{"formula": "orthorhombic TaPtGe", "sg": "#62", "xc": "PBEsol", "remark": "without LO-TO splitting", "highest optical phonon frequency at Γ [cm⁻¹]": 278}
{"formula": "tetragonal Cu8Sn", "sg": "#139", "xc": "LDA", "calculated electronic band gap [eV]": 0.0}
{"formula": "monoclinic ordered In0.6Ga0.4As", "sg": "#5", "xc": "r²SCAN", "V/N [A^3/atom]": 26}
{"formula": "RbZn2I5", "sg": "C2", "xc": "SOGGA", "ΔEf [eV atom⁻¹]": -1.0}
{"formula": "rhombohedral Al7P4Sb3", "sg": "#146", "xc": "HSE06", "V/N [A^3/atom]": 24}
{"formula": "tetragonal LaPt3Ge", "sg": "#99", "xc": "PBEsol", "C33 [GPa]": 242.0, "C44 [GPa]": 61.10, "Poisson's ratio (Hill)": 0.319, "polycrystalline longitudinal elastic wave velocity vl [km s⁻¹]": 4.042, "shear sound speed (polycrystalline) [km s⁻¹]": 2.084, "θD from elastic constants [K]": 260.9}
{"formula": "orthorhombic RbInTe", "sg": "#63", "xc": "r²SCAN", "density of states within about 0.2 eV of the Fermi energy [states/eV per atom]": 0.062}
{"formula": "HfCo4Ge3", "sg": "I4/mmm", "xc": "HSEsol", "remark": "doubtful: it relaxed to a cell whose proportions differ from the given one's by over 8%; without LO-TO splitting", "highest optical phonon frequency at Γ [cm⁻¹]": 252}
{"formula": "trigonal Mn2Ru3Zn", "sg": "#164", "xc": "PET-OMat-S (machine-learned potential)", "GH [GPa]": 86.93, "VRH Young's modulus [GPa]": 227.1, "C11 [GPa]": 345.5, "C12 [GPa]": 133.9, "C13 [GPa]": 105.1, "C33 [GPa]": 376.2}
{"formula": "monoclinic Sr6TeS4Se", "sg": "#12", "case": "at 0.5 GPa", "xc": "SCAN", "remark": "doubtful", "electron band mass [m₀]": 0.41}
{"formula": "trigonal Li3LuAs2", "sg": "#164", "xc": "r2SCAN+SOC", "ΔEf [eV atom⁻¹]": -1.1}
{"formula": "tetragonal RuIn3", "sg": "#136", "case": "uniaxial strain ∥ [100]: -2.4%", "xc": "PBEsol", "remark": "doubtful: the gap is so narrow that the bands may be crossed or inverted", "calculated electronic band gap [eV]": 0.1}
{"formula": "tetragonal Ru3Ni2Cu", "sg": "#99", "xc": "vdW-DF-C09", "density of states within about 0.2 eV of the Fermi energy [states/eV per atom]": 1.216}
{"formula": "monoclinic As2TeSeBr2", "sg": "#6", "xc": "PET-OMat-S+D3(BJ) (machine-learned potential)", "lowest Γ-point phonon frequency excluding acoustic modes (imaginary reported as negative) [cm⁻¹]": 59.95}
{"formula": "tetragonal AgPd2Zn", "sg": "#123", "case": "Cmmm starting structure", "xc": "HSE06", "ΔEf [eV atom⁻¹]": -0.4}
{"formula": "orthorhombic tellurium(IV) oxide", "sg": "#41", "experimental value": "TeO2 (alpha-TeO2 (paratellurite), P41212): smallest direct gap 3.79 eV (powder, diffuse reflectance spectroscopy)", "xc": "HSE06+D3(BJ)", "remark": "doubtful", "calculated smallest valence-to-conduction band gap at the same k-point [eV]": 1.507}
{"formula": "monoclinic TaTiPt10", "sg": "#12", "xc": "EAM (force field)", "remark": "without LO-TO splitting", "highest optical phonon frequency at Γ [cm⁻¹]": 238}
{"formula": "hexagonal SrP", "sg": "#194", "case": "NiAs-type before relaxation", "xc": "PBEsol", "density of states within about 0.2 eV of the Fermi energy [states/eV per atom]": 1.068, "mean magnitude of the group velocity on the Fermi surface [10⁵ m/s]": 3.262, "total-energy difference E − E_C2/m [meV atom⁻¹]": 272.8}
{"formula": "monoclinic Sc2Bi2Sb2Te9", "sg": "#8", "case": "at 2 GPa", "xc": "r2SCAN+D3(BJ)", "directional harmonic mean hole mass ⟨1/mh*⟩⁻¹ [m₀]": 0.188}
{"formula": "tetragonal Ti4MnAu3", "sg": "#123", "xc": "PBEsol", "density of states within about 0.2 eV of the Fermi energy [states/eV per atom]": 0.923, "spin polarization P close to the Fermi level [%]": -2.75, "maximum local spin moment [Bohr magnetons]": 0.306}
{"formula": "hexagonal LiFeSe2", "sg": "#186", "xc": "SevenNet-0 (machine-learned potential)", "bulk elastic modulus [GPa]": 56}
{"formula": "monoclinic Li2USe3", "sg": "#12", "xc": "r²SCAN", "total magnetic moment per atom [Bohr magnetons per atom]": 0.3}
{"formula": "tetragonal BaAu2P2", "sg": "#139", "case": "keeping the BaCu2P2 lattice", "xc": "r²SCAN", "density of states within about 0.2 eV of the Fermi energy [states/eV per atom]": 0.423}
{"formula": "Ga4As3P", "sg": "P-43m", "xc": "LDA", "Poisson's ratio (Hill)": 0.257, "estimated Vickers hardness (empirical correlation) [GPa]": 7.043, "polycrystalline longitudinal elastic wave velocity vl [km s⁻¹]": 5.281, "shear sound speed (polycrystalline) [km s⁻¹]": 3.022, "θD from elastic constants [K]": 358.2}
{"formula": "trigonal ordered HfSSe0.75Te0.25", "sg": "#156", "xc": "r2SCAN+D3(BJ)", "density of states within about 0.4 eV of the Fermi energy [states/eV per atom]": 0.184}
{"formula": "cubic Nb6NiCu", "sg": "#200", "xc": "PBEsol", "Poisson's ratio (Hill)": 0.314, "polycrystalline longitudinal elastic wave velocity vl [km s⁻¹]": 5.828, "shear sound speed (polycrystalline) [km s⁻¹]": 3.035, "θD from elastic constants [K]": 400.8}
{"formula": "tetragonal ordered InAs0.875Sb0.125", "sg": "#121", "xc": "SOGGA", "ΔEf [eV atom⁻¹]": -0.1}
{"formula": "hexagonal Ba2SrBr6", "sg": "#189", "xc": "PBEsol", "electron band mass [m₀]": 0.51}
{"formula": "cubic TiCo4Cu", "sg": "#216", "xc": "r²SCAN", "remark": "doubtful", "V/N [A^3/atom]": 12}
{"formula": "spinel nickel orthogermanate", "case": "at 7.5 GPa", "xc": "MACE-MPA-0 (machine-learned potential)", "V/N [A^3/atom]": 10}
{"formula": "orthorhombic Hf2ZnAl", "sg": "#38", "xc": "PBEsol", "bulk elastic modulus [GPa]": 121}
{"formula": "D03 Cu3Al", "case": "uniaxial strain ∥ [111]: +1%", "xc": "r²SCAN", "density of states within about 0.2 eV of the Fermi energy [states/eV per atom]": 0.255, "mean magnitude of the group velocity on the Fermi surface [10⁵ m/s]": 12.26, "total energy per atom referenced to zero strain [meV atom⁻¹]": 0.939, "uniaxial normal stress (compression negative) [GPa]": 2.713}